Calculated properties

cubic VCeO3 (Pm-3m) by TPSS (remark: doubtful) → net magnetic moment 0.59 μB per atom
Ba3Fe2O5S (P4/mmm) by DFT (PBEsol) → net magnetic moment 0.70 μB per atom
monoclinic NiPtRu2 (P2/m), on the lattice of Fe2PtNi by optB88-vdW → net magnetic moment 0.00 μB per atom
monoclinic Ti4Ni2O9F2 (C2/m) by r2SCAN meta-GGA → net magnetic moment 0.23 μB per atom
monoclinic Ni2Pd5La3As4 (C2/m) by DFT (PBE) → net magnetic moment 0.00 μB per atom
cubic Mn2PtRu (F-43m), on the lattice of FePtMn2 by WC (remark: doubtful) → net magnetic moment 1.09 μB per atom
cubic FeSi (P2_13), on the lattice of RuSi by DFT (PBE) → net magnetic moment 0.52 μB per atom [measured: unstrained FeSi (phase not stated): saturation moment per atom = 0.1 μB (5 K, disordered alloy, per Fe atom, magnetisation measurements)]
Co-åkermanite (CoCa2Si2O7), spins ferromagnetic by r2SCAN0 → net magnetic moment 0.25 μB per atom
orthorhombic AgCo9 (Amm2) by r2SCAN+rVV10 → net magnetic moment 1.63 μB per atom
orthorhombic V6O7F5 (Amm2), Amm2 order with 43% unlike pairs by r2SCAN meta-GGA → net magnetic moment 0.61 μB per atom
1T-CrSe2 by HSEsol → net magnetic moment 0.79 μB per atom
rhodochrosite (MnCO3) (R-3c), +1% biaxial strain in the (10-10) plane by DFT (PBEsol) → net magnetic moment 0.00 μB per atom
antiperovskite NiFe3N, +1.5% uniaxial strain along [110], other dimensions held by DFT (PBEsol) → net magnetic moment 1.56 μB per atom [measured: unstrained NiFe3N (Pm-3m): saturation moment per atom = 1.43 μB (powder)]
monoclinic VTa3O8 (P2/m), -1% biaxial strain in the (001) plane by DFT (PBE) → net magnetic moment 0.22 μB per atom
hexagonal CrHI (P6_3/mmc) by DFT (PBEsol) → net magnetic moment 1.33 μB per atom
tetragonal VTiCa2O6 (P4/mmm), at 1.5 GPa by r2SCAN meta-GGA (remark: doubtful) → net magnetic moment 0.10 μB per atom
rhombohedral Mn3ISn2N (R3m) by DFT (PBEsol) → net magnetic moment 0.72 μB per atom
Co2PdNi (Cmmm) by revTPSS → net magnetic moment 1.16 μB per atom
LiLaV3O8 (P3) by PBE+U → net magnetic moment 0.23 μB per atom
L10 PdCo, +1% biaxial strain in the (001) plane by vdW-DF → net magnetic moment 1.09 μB per atom [measured: unstrained PdCo (alloy, Fm-3m): saturation moment per atom = 1.165 μB (magnetic induction)]
tetragonal GaCdMn6C2 (P4/mmm) by r2SCAN meta-GGA → net magnetic moment 1.78 μB per atom
Ni by RPBE → net magnetic moment 0.64 μB per atom [measured: saturation moment per atom = 0.616 μB (near 0 K)]
Ba2TiMnO6 (Fm-3m) by DFT (PBE) (remark: not the ground state) → net magnetic moment 0.30 μB per atom
cubic Fe21Re2C6 (Fm-3m) by DFT (PBE) → net magnetic moment 1.18 μB per atom
monoclinic TaCrTe4 (P2/m), spins alternating (100) planes by rev-vdW-DF2 → net magnetic moment 0.00 μB per atom
rhombohedral MnGeO3 (R3c), at 2.5 GPa by r2SCAN meta-GGA (remark: not the ground state) → net magnetic moment 1.00 μB per atom
FePtB (Fmmm), on the lattice of FeCoB by PW91 → net magnetic moment 0.51 μB per atom
Ba6TiV5O18 (P1) by r2SCAN meta-GGA → net magnetic moment 0.17 μB per atom
orthorhombic Fe7Mn (Cmmm), +0.5% biaxial strain in the (010) plane by LDA (VWN) → net magnetic moment 1.92 μB per atom
FeCo2CSn (P4/mmm), +1.5% biaxial strain in the (001) plane by DFT (PBEsol) → net magnetic moment 0.44 μB per atom
BaYFe3O7 (Cmm2) by PBE+U → net magnetic moment 0.42 μB per atom
Fe3Co2Pd5 (C2/m), -0.8% biaxial strain in the (100) plane by DFT (PBE) → net magnetic moment 1.44 μB per atom